Calculated properties

We ran PBE on HfTaSi₂ [Pmm2] (at 2.5 GPa) and found that its volume is 16 Å³/atom. When stannite Cu2HgGeS4 [I-42m] is calculated with PET-OMat-S (machine-learned potential), the volume is 20 Å³/atom. Experiment gives Cu2HgGeS4 (I-42m) a volume of 19.84 Å³/atom (diffraction). We ran PBEsol on PbSnS2 [R-3m] (+0.5% biaxial strain in the (11-20) plane) and found that its volume is 25 Å³/atom. When rock-salt SiC [Fm3̄m] is calculated with rev-vdW-DF2, the volume is 8 Å³/atom. Experimentally, SiC (24-layer polytype, R3m) has a volume of 10.37 Å³/atom (diffraction).